Computed values

## ZnPbBe2Te4 [P3m1]
r2SCAN+D3(BJ) results
V/N: 28.4 A^3/atom

## Nb2Ta2AsP3 [Pmm2]
HSEsol results
V/N: 15.7 A^3/atom

## SnIrNb6 [Pm-3]
PBEsol results
V/N: 17.4 A^3/atom

## SnZn2In3 [P4/mmm]
PBEsol results
V/N: 22.0 A^3/atom

## Si [Ia-3], (111) in-plane biaxial strain of -1%
PBEsol results
V/N: 17.7 A^3/atom
measured: unstrained Si (Ia-3): volume 18.26 Å³/atom (diffraction)

## GaInV10 [C2/m], (100) in-plane biaxial strain of +1%
PET-OMAD-S (machine-learned potential) results
V/N: 13.8 A^3/atom

## NaCsH2 [R3m]
MACE-MPA-0 (machine-learned potential) results
V/N: 22.0 A^3/atom

## Ta2Pd3 [Fmmm]
HSE06 results
V/N: 15.8 A^3/atom